Formula, Space group, System, experiment, Functional, Calculated energy gap [eV]
In3Ga3Sb2As2P2, #8, -, -, HSE06, 0.6
YScCu2O4, #164, -, -, HSE06, 3.8
chalcopyrite zinc germanium diarsenide, #122, "(110) biaxial strain, ε = +2.4%", unstrained ZnGeAs2 (I-42d): band gap 1.15 eV, HSE06, 0.7
BaSrNi2Si2, #99, -, -, HSE06, 0.0